First-principles data

LiAlO2 (Pna2_1, No. 33) | HSE06 | total magnetic moment per atom 0.00 μ_B/atom
PbCdTi2O6 (P-3, No. 147) | r2SCAN | ρ_calc 5.98 g/cc | atomization energy per atom 5.56 eV atom⁻¹
α-WB (I4_1/amd, No. 141) | r2SCAN | average volume per atom 10.4 Å3/atom; vs expt.: volume = 10.27 Å³/atom (diffraction)
MgTi2O4 (I41/a) | r2SCAN+U+rVV10 | E_form -3.13 eV atom⁻¹
PbS (Pnma) | r2SCAN+rVV10 | E_form -0.66 eV atom⁻¹; vs expt.: PbS (galena, Fm-3m): formation enthalpy = -24 kcal/mol (298 K)
YCoO3 (Pnma, No. 62), element: Co | PBEsol+U+V (U and V by linear response) | maximum atomic moment m_max within PBEsol+U+V 0.00 μ_B
Ca2ThS3 (P-3m1, No. 164) | r2SCAN+rVV10 | ρ_calc 4.96 g/cc | energy above the convex hull of competing phases 69 meV atom⁻¹ | atomization energy per atom 5.61 eV atom⁻¹ | DOS at the Fermi level 0.35 per eV per atom
LiIn3I6 (Fm-3m, No. 225) | HSE06 | calculated smallest direct gap 1.30 eV
Al5MoN4 (P3m1, No. 156) | r2SCAN | modulus of rigidity (G) 79 GPa | Young's modulus E 208 GPa
CsTiF4 (P4/mbm, No. 127) | r2SCAN | largest local moment 0.68 μ_B | spontaneous magnetization 0.00 T | energy change from FM to the most stable non-FM ordering -13 meV per magnetic atom
Li4(PO4)F (I-4, No. 82) | HSE06 | calculated bandgap energy 8.10 eV
3R-MoS2 (R3m, No. 160) | r2SCAN+rVV10 | ρ_calc 4.91 g/cc | energy above the convex hull of competing phases -259 meV atom⁻¹ | atomization energy per atom 5.04 eV atom⁻¹; vs expt.: density = 5.0098 g/cm³ (3R, single crystal); MoS2 (P63/mmc): cohesive energy = 5.13 eV per atom (heats of formation)